DFT results

Ca2Zn3O5 (No. 160)
functional: LAK
calculated smallest direct gap: 1.884 eV

MgZn3O4 (No. 25), -1% biaxial strain in the (001) plane
functional: rigid-ion Morse (force field)
volume: 11.7 Å³/atom

VSi (No. 65)
functional: DFT (r2SCAN)
formation energy: -0.32 eV/atom

Cr2Nb2C3Si (No. 156), -1% biaxial strain in the (0001) plane
functional: DFT (LDA)
density of states within about 0.4 eV of the Fermi level: 0.736 states/eV per atom
spin polarisation near the Fermi level: 13.76 %
largest spin moment on one atom: 1.010 μB
energy relative to the unstrained cell: 2.800 meV/atom
mean in-plane stress, positive in tension: -3.972 GPa

RuNiSi2 (No. 31)
functional: DFT (PBE)
formation energy: -0.59 eV/atom

rock-salt TiN (Fm-3m), at 12 GPa
functional: PET-OMat-S (machine-learned potential)
volume: 9.2 Å³/atom
experiment: TiN (Fm-3m) at ambient pressure: volume 9.49 Å³/atom (diffraction)

K4Cl3Br (R-3m)
functional: DFT (PBEsol)
formation energy: -1.96 eV/atom

SrHfSb2Te2 (P4mm)
functional: PET-OMat-S (machine-learned potential)
elastic constant C44: 18.43 GPa
Poisson's ratio (Hill average): 0.289
longitudinal speed of sound in a polycrystal: 3.206 km/s
transverse speed of sound in a polycrystal: 1.746 km/s
elastic Debye temperature: 188.6 K

Fe4CoPdNi2 (No. 123)
functional: DFT (PBE)
density: 8.596 g/cm³
mean distance to the nearest neighbour: 2.504 Å
lattice constant a: 4.284 Å
lattice constant c: 5.328 Å
mean distance from the Pd site to its 10 nearest neighbours: 2.581 Å

RhCu (No. 194), on the lattice of CoCu
functional: DFT (PBE)
calculated band gap: 0.00 eV

Rb2BrI (P4/mmm)
functional: DFT (PBE)
bulk modulus: 12 GPa

Sn2C3Si3 (No. 156)
functional: DFT (r2SCAN)
density of states within about 0.2 eV of the Fermi level: 0.286 states/eV per atom

P-Cu2WS4, -1.5% biaxial strain in the (001) plane
functional: PET-OMAD-S+D3(BJ) (machine-learned potential)
energy relative to the unstrained cell: 4.101 meV/atom
mean in-plane stress, positive in tension: -2.285 GPa

Cu3N (No. 221), -3.6% uniaxial strain along [001]
functional: DFT (r2SCAN)
lowest optical phonon at the zone centre (negative if imaginary): 76.47 cm⁻¹

Al2NP (No. 115), on the lattice of Ga2NP
functional: DFT (r2SCAN)
elastic constant C33: 145.4 GPa
elastic constant C44: 86.45 GPa
Poisson's ratio (Hill average): 0.235
longitudinal speed of sound in a polycrystal: 8.793 km/s
transverse speed of sound in a polycrystal: 5.172 km/s
elastic Debye temperature: 686.5 K

Ba2TiSnO6 (No. 123)
functional: LAK
remark: doubtful: it includes the strain energy of another functional's geometry
formation energy: -2.97 eV/atom

Cr2O3 (R-3c), -1.5% uniaxial strain along [0001]
functional: rigid-ion Morse (force field)
volume: 9.8 Å³/atom
experiment: unstrained Cr2O3 (R-3c): volume 9.64 Å³/atom (diffraction)

Tl2Ba2CuO6 (No. 139), +2.25% biaxial strain in the (100) plane
functional: DFT (PBE)
remark: doubtful
mean in-plane stress, positive in tension: 2.643 GPa

PtNi (No. 166)
functional: DFT (PBE)
magnetic moment: 0.48 μB/atom
experiment: Ni0.5Pt0.5 (alloy, Fm-3m): saturation moment per atom 0.22 μB (average moment per atom)

Pb3GeSn2 (Imm2), +1.5% biaxial strain in the (010) plane
functional: DFT (PBE)
volume: 39.1 Å³/atom

Na6FeO4 (No. 186)
functional: PBE+U
formation energy: -1.44 eV/atom

LaFe2P2 (I4/mmm), +0.8% biaxial strain in the (001) plane
functional: DFT (PBE)
lattice constant a: 3.848 Å
lattice constant c: 10.79 Å
density: 6.496 g/cm³
mean distance to the nearest neighbour: 2.400 Å
shortest distance from La to its first shell of neighbours: 3.162 Å
longest distance from La to its first shell of neighbours: 3.314 Å
experiment: unstrained LaFe2P2 (I4/mmm): a = 3.838, c = 11.006 Å (295 K)

rutile TiO2 (No. 136), -0.5% biaxial strain in the (001) plane
functional: DFT (PBEsol)
remark: without LO-TO splitting
highest zone-center phonon: 803 cm-1
experiment: unstrained TiO2 (rutile, P42/mnm): highest zone-centre phonon 826 cm⁻¹ (single crystal, B2g mode)

ZrSi5C6 (No. 156)
functional: RPBE
electron effective mass: 0.82 m_e

MnZnPI (No. 8), +1.5% biaxial strain in the (010) plane
functional: DFT (PBE)
magnetic moment: 0.00 μB/atom

ZrNb2N3 (No. 164)
functional: DFT (r2SCAN)
density: 7.927 g/cm³
mean distance to the nearest neighbour: 2.226 Å
lattice constant a: 3.155 Å
lattice constant c: 7.753 Å
mean distance from the Zr site to its 6 nearest neighbours: 2.262 Å

AuSn8Sb (No. 21)
functional: BLYP
remark: doubtful: it relaxed to a cell whose proportions differ from the given one's by over 8%
volume: 31.2 Å³/atom

CdZn3S3Se (P3m1)
functional: optB88-vdW
electron effective mass: 0.12 m_e

Cs2AgYCl6 (No. 225)
functional: SevenNet-l3i5 (machine-learned potential)
longitudinal speed of sound in a polycrystal: 3.006 km/s
transverse speed of sound in a polycrystal: 1.399 km/s
elastic Debye temperature: 147.7 K

AlBNSb (No. 160)
functional: PET-OMAD-S (machine-learned potential)
formation energy: -0.28 eV/atom

Sr2Pt5Cd5 (No. 187)
functional: PET-OMat-S (machine-learned potential)
formation energy: -0.47 eV/atom

Mg3Zn5O8 (No. 8)
functional: DFT (LDA)
calculated band gap: 1.39 eV